With r²SCAN, we obtain for a disordered solid solution of MnIr0.75Ga0.25 in P4/mmm a V/N of 14 Å3/atom. Calculations on LaCuO2 in P63/mmc with r²SCAN yield a V/N of 18 Å3/atom. Measurements on LaCuO2 (R-3m) find a volume of 18.10 Å³/atom (diffraction).